rocksalt tin monoselenide (001) surface (Fm-3m), 12.0 Å thick layer
functional: hybrid DFT (HSE06)
theoretical band gap: 1.08 eV
measured: bulk SnSe (Pnma): band gap = 0.88 eV (polycrystal, 95% dense, UV-Vis-NIR reflectance)

orthorhombic TaTi2C3 (Immm)
functional: DFT (PBEsol)
theoretical band gap: 0.00 eV

CdHgSe2 (P3m1)
functional: hybrid DFT (HSE06)
theoretical band gap: 0.51 eV

orthorhombic W2MoSi6 (001) surface (C222), 19.9 Å thick layer
functional: WC
theoretical band gap: 0.00 eV